Calculated properties

crystal & space group & system & functional & remark & result & expt. \\
\hline
ScAgGa & P-6m2 & +1.5% strain along the [1-100] axis, no transverse cell relaxation & r²SCAN & without LO-TO splitting & top zone-centre optical mode 206 cm^-1 & - \\
Cs$_{5}$H$_{3}$F$_{2}$ & C2/m & - & r²SCAN & without LO-TO splitting & top zone-centre optical mode 664 cm^-1 & - \\
Ti$_{2}$VSn & P4/mmm & - & r²SCAN+rVV10 & - & ΔE$_{f}$ -0.26 eV atom⁻¹ & - \\
InLaPt$_{2}$Al$_{2}$ & P-3m1 & - & HSE & - & atomic volume 20.2 Å3/atom & - \\
NaAsTe$_{2}$ & R3m & - & DFT-LDA & - & atomic volume 27.2 Å3/atom & - \\
AgZn$_{3}$InS$_{5}$ & P1 & at 1 gigapascals & GGA-PBEsol & - & atomic volume 20.7 Å3/atom & - \\
VSi & P2$_{1}$3 & - & MACE-MPA-0 (machine-learned potential) & without LO-TO splitting & top zone-centre optical mode 413 cm^-1 & - \\
CaMgSe2 & P4/mmm & - & vdW-DF-cx & without LO-TO splitting & top zone-centre optical mode 238 cm^-1 & - \\
AlB$_{3}$N$_{4}$ & P-4m2 & ε$_{biax}$ = +3.6% in the (001) plane, all other strains zero & HSE & - & computed bandgap energy 4.60 eV & - \\
Hf$_{5}$Si & R32 & - & rMS-RPBEl & - & computed bandgap energy 0.00 eV & - \\
ReNb2ZrS8 & P3m1 & - & HSE06+D3(BJ) & - & ΔE$_{f}$ -1.14 eV atom⁻¹ & - \\
CaPd$_{3}$Ge & P4mm & - & HSE & - & computed bandgap energy 0.00 eV & - \\
AgGaS$_{2}$ & R-3m & - & GGA-PBEsol & doubtful & ⟨ε$_{∞}$⟩ 8.550; directionally averaged long-wavelength refractive index 2.924 & AgGaS2 (I-42d): electronic permittivity = 5.7 (optical reflectivity); AgGaS2 (chalcopyrite, I-42d): refractive index = 2.4 (mid-infrared) \\
Cd$_{6}$S$_{3}$Se$_{2}$Te & C2/m & - & r²SCAN & - & ⟨d$_{NN}$⟩ (Cd site, 6-fold coordination) 2.824 angstrom & - \\
NaIrTe2 & P63/mmc & +0.75% biaxial strain in the (0001) plane & DFT-LDA & - & computed bandgap energy 0.31 eV & - \\
HgTe & P4$_{2}$/mnm & +1.5% equibiaxial strain in (001) & PBEsol+D3(BJ) & - & atomic volume 35.8 Å3/atom & unstrained HgTe (F-43m): volume = 33.70 Å³/atom (diffraction) \\
CuAgN2C2O2 & C2/m & - & r²SCAN+rVV10 & doubtful: it includes the strain energy of another functional's geometry & enthalpy of mixing ΔH$_{mix}$ from the Cmcm end members AgNCO and CuNCO -7.609 meV/atom & - \\
Fr$_{2}$CuAgTiS$_{4}$ & C222 & - & r²SCAN+D3(BJ)-ATM & - & ΔE$_{f}$ -1.24 eV atom⁻¹ & - \\
Te & P3121 & - & HSE & - & computed bandgap energy 0.95 eV & band gap = 0.33 eV \\
PbO$_{2}$ & I4/m & -4.5% axial strain in the [110] direction & DSH+SOC & - & computed bandgap energy 2.25 eV & unstrained PbO2 (β, P42/mnm): optical gap = 1.7 eV \\
Al$_{3}$As$_{2}$Sb & Imm2 & - & GGA-PBEsol & without LO-TO splitting & top zone-centre optical mode 350 cm^-1 & - \\
zinc-blende InBi & - & - & r²SCAN & - & atomic volume 38.6 Å3/atom & InBi (P4/nmm): volume = 29.88 Å³/atom (diffraction) \\
Ba$_{2}$ScAgO$_{4}$ & P4/mmm & - & DD-r²SCANH & - & computed bandgap energy 3.80 eV & - \\
YCuSe2 & C2/m & - & r²SCAN & - & hole effective mass m$_{h}$* harmonically averaged over directions 0.479 m_0 & - \\